Computed values

Compound & Space group & System & Method & Remark & Result & measured \\
\hline
Zr$_{2}$Nb$_{2}$CN$_{3}$ & Imm2 & - & SevenNet-l3i5 (machine-learned potential) & - & G$_{H}$ 99.08 GPa; Hill-averaged Young's modulus 256.9 GPa; ν$_{H}$ 0.296; polycrystalline longitudinal sound velocity 6.930 km s⁻¹; polycrystalline shear wave velocity 3.729 km s⁻¹; Debye temperature Θ$_{D}$ from the average sound velocity 536.9 K & - \\
CuNCO & Cmcm & - & DD-r2SCANH+SOC & - & theoretical E$_{g}$^dir 3.956 eV & - \\
KH$_{2}$PO$_{3}$Se & Cm & +1.2% shear deformation between [100] and [010] & mBJ & - & electron effective mass m* 0.87 m_e & - \\
Ca$_{6}$SiGe$_{5}$ & C2 & - & SevenNet-l3i5 (machine-learned potential) & - & volume 24.9 Å3/atom & - \\
double perovskite Cs$_{2}$KAgF$_{6}$ & - & - & PBEsol & - & theoretical band gap 0.00 eV & - \\
LaCo$_{2}$SiN & Cmcm & - & r2SCAN & - & theoretical band gap 0.00 eV & - \\
beta-quartz-type AlPO$_{4}$ & - & +2% equibiaxial strain in (0001) & SevenNet-0 (machine-learned potential) & - & volume 14.8 Å3/atom & unstrained AlPO4 (P3121): volume = 12.86 Å³/atom (diffraction) \\
CaRhF$_{6}$ & R$\bar{3}$ & - & r2SCAN & - & magnetic moment 0.12 Bohr magnetons per atom & - \\
FeCo$_{2}$Ga$_{3}$ & P4/mmm & - & PBEsol & - & wavenumber of the lowest-lying optical phonon at the Brillouin zone centre (negative if imaginary) 127.6 cm^-1 & - \\
Cd$_{4}$MgSTe$_{4}$ & R3m & - & HSE06 & - & theoretical E$_{g}$^dir 1.253 eV; hole eff. mass (directional harmonic avg.) 0.309 m_e & - \\
C$_{14}$H$_{24}$N$_{2}$NiO$_{15}$P$_{4}$ & C2/c & -1% equibiaxial strain in (001) & r2SCAN+rVV10 & - & largest on-site spin moment 1.685 μB & - \\
NbSn$_{2}$S$_{6}$ & R$\bar{3}$ & - & r2SCAN+D3(BJ) & - & theoretical band gap 0.00 eV & - \\
PbBi$_{3}$Fe$_{3}$TiO$_{12}$ & R3 & - & HSE06 & - & ΔE$_{f}$ -1.63 eV/atom & - \\
ordered TiP$_{0.5}$Sb$_{0.5}$ & P6$_{3}$/mmc & - & r2SCAN & - & volume 18.0 Å3/atom & - \\
CaRhAs & P4$_{2}$/mmc & - & r2SCAN-L & - & electronic density of states near the Fermi level (within about 0.2 eV) 0.698 states/eV per atom & - \\
NaLi$_{2}$AcP$_{2}$ & P$\bar{3}$m1 & uniaxial strain ∥ [0001]: +0.8% & HSE06 & - & unit-cell parameter a 4.384 Å; lattice parameter c 7.282 Å; theoretical density 4.464 g/cm3; avg. NN distance r$_{NN}$ 2.733 Å; shortest P nearest-neighbour distance 2.625 Å; maximum first-shell bond length around phosphorus 3.157 Å & - \\
MnPtTe & R3m & uniaxial strain ∥ [1$\bar{1}$00]: -1.5% & PBEsol+DMFT & - & theoretical band gap 0.00 eV & - \\
VPd$_{7}$Ge$_{2}$ & I4/mmm & - & MS-B86bl & doubtful: it includes the strain energy of another functional's geometry & ΔE$_{f}$ -0.46 eV/atom & - \\
Mn$_{3}$B$_{4}$ & Immm & -2.4% equibiaxial strain in (100) & PBEsol+DMFT & - & largest persistent d-electron local moment in the paramagnet 1.084 μB; largest instantaneous d-shell magnetic moment 2.133 μB; quasiparticle mass enhancement 2.673 & - \\
SnWS4 & P-4m2 & - & PBEsol & - & ΔE$_{f}$ -0.53 eV/atom & - \\
Co$_{2}$Pd$_{2}$SbAs & P4mm & - & vdW-DF-cx & - & electronic density of states near the Fermi level (within about 0.2 eV) 0.209 states/eV per atom & - \\
Zr$_{2}$TiS$_{2}$Se$_{4}$ & P3m1 & - & r2SCAN+rVV10 & - & volume 23.5 Å3/atom & - \\
SnGeSeTe & R$\bar{3}$m & 12% unlike-species pairs, R$\bar{3}$m ordering & PBEsol & - & electronic density of states near the Fermi level (within about 0.4 eV) 0.118 states/eV per atom; E$_{rel}$ (reference: R$\bar{3}$m ordering, 25% unlike pairs) 1.414 meV per atom & - \\
LiMgFeO$_{3}$ & Imm2 & - & r2SCAN & doubtful & hole eff. mass (directional harmonic avg.) 1.485 m_e & - \\